| Crystal | Space group | Method | Formation energy [eV/atom] | observed |
|---|---|---|---|---|
| CaNi3Mn4O12 | Im-3 | r2SCAN+U | -1.79 | - |
| SmNiBi | F-43m | r2SCAN | -0.77 | - |
| Fe4As3P2S3 | P1 | r2SCAN | -0.33 | - |
| LiBr·H2O | Cmcm | r2SCAN+rVV10 | -1.37 | formation enthalpy = -662.4 kJ/mol for LiH2BrO (powder, 298.15 K, National Bureau of Standards evaluation of thermochemical measurements) |
| MnVF5 | C2/c | r2SCAN+U | -3.08 | - |
| Fe2TiO4 | Imma | r2SCAN | -2.15 | Fe2TiO4 (ulvöspinel, Fd-3m): formation enthalpy = -1493.8 kJ/mol, or -2.2117 eV/atom (298.15 K) |
| Co2B2O5 | P-1 | PBE | -1.57 | - |
| NiAs-type TiAs | P63/mmc | PBE | -0.92 | - |
| NaH2P3O6F6 | P1 | r2SCAN+rVV10 | -2.39 | - |
| BaTiFeH6 | P-6m2 | r2SCAN | -0.36 | - |
| Cs5I4Br | I4/m | HSE06 | -1.74 | - |
| RbVTe2 | P-3m1 | PBE | -0.55 | - |
| YbNiB4 | Pbam | r2SCAN | -0.52 | - |
| NaTe | P63/mmc | PBE | -0.69 | NaTe (phase not stated): formation enthalpy = -173.3 kJ/mol |
| AlF3 | I4/mcm | r2SCAN | -3.86 | AlF3 (R-3c): formation enthalpy = -1505 kJ/mol (298 K) |
| FeAsO3 | R-3 | r2SCAN+rVV10 | -1.47 | - |